Q: What does HSE06@PBE give for tetragonal CsRbSn$_{2}$I$_{6}$ (space group P4/mmm)?
A: The calculated lowest direct bandgap is 0.420 eV.
In experiments on Cs0.5Rb0.5SnI3 (alloy, Pnma), the band gap is 1.5 eV (film, photoluminescence peak).

Q: What does GGA-PBE give for SnAl2HfO6 (space group P4/mmm) (at 6 GPa)?
A: The calculated lowest direct bandgap is 2.282 eV.

Q: What does HSE06 give for tetragonal Pb$_{3}$Se$_{2}$Te (space group I4/mmm)?
A: The calculated lowest direct bandgap is 0.673 eV.

Task: estimate the HSE06@PBE result for tetragonal CdSn$_{3}$O$_{4}$ (space group P4mm).
Answer: calculated lowest direct bandgap 1.804 eV

Task: estimate the B3LYP result for inverse perovskite Ba$_{3}$PbO (under biaxial strain of -1.6% in the (001) plane).
Answer: calculated lowest direct bandgap 0.549 eV

Task: estimate the PBE+D3 result for orthorhombic MgZn$_{2}$O$_{3}$ (space group Imm2).
Answer: calculated lowest direct bandgap 1.440 eV
Measurements on MgZn2O3 (alloy, P63mc) find a band gap of 3.99 eV (film, optical transmission).

Task: estimate the HSE06+D3(BJ) result for cubic Na$_{3}$AsSe$_{4}$ (space group I$\bar{4}$3m).
Answer: calculated lowest direct bandgap 1.354 eV

Task: estimate the GW (G0W0@PBE) result for tetragonal ScGaB$_{2}$N$_{4}$ (space group P$\bar{4}$2m) (uniaxial [110] strain of +1.6%, laterally clamped).
Answer: calculated lowest direct bandgap 3.698 eV

Q: What does LDA give for trigonal Mg$_{3}$SSe$_{2}$ (space group P$\bar{3}$m1)?
A: The calculated lowest direct bandgap is 2.441 eV.

Task: estimate the HSE06@PBE result for monoclinic PbMg$_{3}$Se$_{2}$Te$_{2}$ (space group Pm).
Answer: calculated lowest direct bandgap 2.353 eV

Q: What does HSE06 give for tetragonal SrCaF$_{4}$ (space group P4/mmm)?
A: The calculated lowest direct bandgap is 9.146 eV.

Task: estimate the GW (G0W0@LDA) result for trigonal In$_{2}$AlN$_{3}$ (space group P$\bar{3}$m1).
Answer: calculated lowest direct bandgap 1.757 eV